DFT results

* TaPt2S2Se4 (P3m1): rVV10 electronic density of states near the Fermi level (within about 0.2 eV) 0.305 states/eV per atom, Hill-averaged shear modulus GH 24.71 GPa, modulus of elasticity (Hill average) 62.60 GPa, C11 135.9 GPa, C12 42.81 GPa, C13 25.30 GPa
* La2Au (P-3m1): SOGGA (remark: doubtful) Fermi-surface average of vF 2.785 10⁵ m/s
* PbSc (P2_1/m, No. 11): DFT (PBEsol) atomic volume 24 Å3/atom
* Ga2Cs2As2O (C2/m, No. 12): HSE06 hybrid DFT calculated minimum direct energy gap 1.761 eV
* Zn5Ni4Ir (P4/mmm, No. 123): r2SCAN meta-GGA atomic volume 12 Å3/atom
* Pb2HfZrO6 (P1), at 3 GPa: HLE16 calculated band gap Eg 3.8 eV
* ordered In0.25Al0.75Sb (Pmm2, No. 25): PBEsol+D3(BJ) atomic volume 30 Å3/atom
* Ba2RuZnO6 (Fm-3m), -2% uniaxial strain along [111]: DFT-LDA (remark: not the ground state) magnetic moment 0.2 μB per atom
* Al3Co2Mn (P4/mmm, No. 123): AM05 magnetic moment 0.3 μB per atom
* Ba2N2H (C2/c, No. 15), +1% biaxial strain in the (001) plane: DFT (PBEsol) (remark: without LO-TO splitting) highest-frequency Γ mode without LO–TO splitting 1330 cm^-1
* GaCu2Mg (P4/mmm, No. 123): r2SCAN meta-GGA (remark: doubtful) frequency of the lowest Γ-point optical mode (negative values denote imaginary frequencies) 76.67 cm^-1
* YPO2F2 (P-4m2, No. 115): DFT (PBEsol) ΔEf -2.4 eV per atom
* Y2ScRh3Ni6 (C2/m): GAM magnetic moment 0.3 μB per atom
* Sn2P2TeSe (Imm2): PET-OMat-S (machine-learned potential) (remark: without LO-TO splitting) highest-frequency Γ mode without LO–TO splitting 482 cm^-1
* PdSr2Ge (Amm2, No. 38): DFT (PBEsol) (remark: without LO-TO splitting) highest-frequency Γ mode without LO–TO splitting 215 cm^-1
* BaLi2Se2 (P-3m1, No. 164): TASK hole effective mass mh* harmonically averaged over directions 0.703 m₀
* Hf2GeN (P6_3/mmc, No. 194), -1.2% biaxial strain in the (0001) plane: HSE06 hybrid DFT frequency of the lowest Γ-point optical mode (negative values denote imaginary frequencies) 63.68 cm^-1
* Cu7Ge (Fm-3m, No. 225), +2.25% shear strain between [110] and [001]: DFT (PBEsol) electron-phonon resistivity at 300 K 6 μΩ·cm
* GaPdBa (P4/nmm, No. 129): optB88-vdW electronic density of states near the Fermi level (within about 0.2 eV) 0.704 states/eV per atom
* AlNi2Nb (P4/mmm, No. 123): HSE06 hybrid DFT calculated band gap Eg 0.0 eV [measured: AlNi2Nb (Fm-3m): band gap 0 eV (a metal, no gap)]
* ZnMgCdSSe2 (Cc, No. 9): r2SCAN meta-GGA frequency of the lowest Γ-point optical mode (negative values denote imaginary frequencies) 47.91 cm^-1, mean clamped-ion dielectric constant 5.301, isotropically averaged refractive index n(λ → ∞) 2.302
* L12 Ni3Ge (Pm-3m, No. 221), +1.6% uniaxial strain along [111]: WC electronic density of states near the Fermi level (within about 0.2 eV) 0.599 states/eV per atom, Fermi-surface average of vF 1.439 10⁵ m/s
* gallium vanadate (GaVO4) (Cmcm, No. 63): r2SCAN meta-GGA frequency of the lowest Γ-point optical mode (negative values denote imaginary frequencies) 157.7 cm^-1, average κL at 300 K 12.75 W/m·K, mean κ_lat of the monoisotopic crystal at T = 300 K 12.82 W/m·K
* CrW3 (Pm-3n, No. 223): M06-SX (remark: doubtful) electronic density of states near the Fermi level (within about 0.2 eV) 0.115 states/eV per atom